In the lab, unstrained CuNbO3 (C2/m) shows a volume of 13.54 Å³/atom (diffraction). Calculations on CuNbO3 (space group R-3c) (under biaxial strain of -1% in the (0001) plane) with SevenNet-l3i5+D3(BJ) (machine-learned potential) yield an average volume per atom of 11 A^3/atom.